First-principles data

Crystal & Space group & Case & Method & Remark & Computed min. direct gap [eV] & expt. \\
\hline
WMoS$_4$ & - & atomically thin sheet, +1% in-plane uniaxial strain perpendicular to the shortest lattice vector & GFN1-xTB (tight binding) & - & 1.701 & - \\
CuPt-ordered InGaP$_2$ & - & at p = 1 GPa & HSE06@PBE & - & 1.530 & Ga0.5In0.5P (CuPt-ordered, R3m) at ambient pressure: band gap = 1.85 eV (298 K, ordered alloy, smallest gap observed) \\
AlB$_3$P$_4$ & Pmm2 & - & r²SCAN & - & 0.876 & - \\
orthorhombic ZnGeN2 & Pna21 & - & PBEsol & - & 1.846 & band gap = 3.3 eV (approximate value) \\
ScAlN2 & P4/mmm & at 9 GPa & PW91 & - & 0.682 & - \\
TaVO$_5$ & Pm & at p = 12 GPa & LDA & - & 1.448 & - \\
half-Heusler TaFeSb & F$\bar{4}$3m & +0.5% isotropic strain within the (001) plane & HSE06 & doubtful: the differences between the cells may be largely numerical noise or rounding & 2.450 & - \\
cubic perovskite lithium metaniobate & - & - & GW (G0W0@LDA) & - & 3.671 & LiNbO3 (R3c): smallest direct gap = 4.12 eV (optical absorption) \\